Calculated properties

orthorhombic Cs2NaInBi2 (space group Ibam, No. 72) by r2SCAN+rVV10 => V/N 41 Å³ per atom
orthorhombic NaPbF3 (space group Pnma, No. 62) by r2SCAN => bulk modulus B 50 GPa
infinite-layer SrFeO2 by r2SCAN => V/N 14 Å³ per atom [lab value: volume = 13.84 Å³/atom (diffraction)]
rhombohedral Fe3Co4Ga (space group R-3m, No. 166) by r2SCAN => magnetic moment per atom 1.9 μB per atom
cubic SrCu2Ga (space group Fm-3m, No. 225) by r2SCAN => signed spin polarisation of the current (majority +, minority −) 0.00 %, minimum directional plasma frequency 5.84 eV, largest principal value of the plasma frequency tensor 5.84 eV, ρ0λ 10.5 10⁻¹⁶ Ω m², best-axis ρλ product 10.5 10⁻¹⁶ Ω m², resistivity scaling figure of merit ρ0 × λ (worst axis) 10.5 10⁻¹⁶ Ω m²
AcHgTl (space group P63/mmc) by r2SCAN+rVV10 => bulk modulus B 54 GPa
CdSiN2 (space group Pna21), (210) surface by r2SCAN => surface energy per unit area 1.8 J/m²
tetragonal Ag2BeSiSe4(101) (space group I-4, No. 82) by r2SCAN => surface energy per unit area 0.4 J/m²
HfSi2O6 (space group P42/mnm), temperature: 300, grain: 20, mass of: Hf, mass: 28.0 by Boltzmann equation in r2SCAN, with Hf's mass set to 28 => r2SCAN Boltzmann-transport lattice thermal conductivity κ_lat at 300 K, averaged over x, y and z, with the mass of one element artificially changed 11.24 W m-1 K-1, largest principal value of the r2SCAN BTE lattice thermal conductivity tensor at 300 K with the mass of one element artificially altered 13.72 W m-1 K-1, lowest directional κL at 300 K (r2SCAN, phonon BTE, mass of one element altered) 10.00 W m-1 K-1, ratio of maximum to minimum directional lattice thermal conductivity at 300 K from the Boltzmann transport equation with r2SCAN and an altered atomic mass for one element 1.37, orientationally averaged lattice thermal conductivity κl at 300 K with monoisotopic elements and mass substitution on one species (Peierls–Boltzmann equation, r2SCAN) 11.32 W m-1 K-1, mean relative phonon linewidth at 300 K (BTE, r2SCAN, one element's mass changed) 2.41 %
Ti3SiO8 (space group P-43m) by DD-r2SCANH => difference between the lowest direct and fundamental band gaps (E_dir − Eg) in DD-r2SCANH 0.06 eV
orthorhombic HfAsTe (space group Immm, No. 71) by r2SCAN+rVV10 => bulk modulus B 93 GPa
rhombohedral InGeTe3 (space group R-3, No. 148) by r2SCAN+rVV10 => upshift of the highest-wavenumber Raman line at 1% compressive linear strain 2.20 1/cm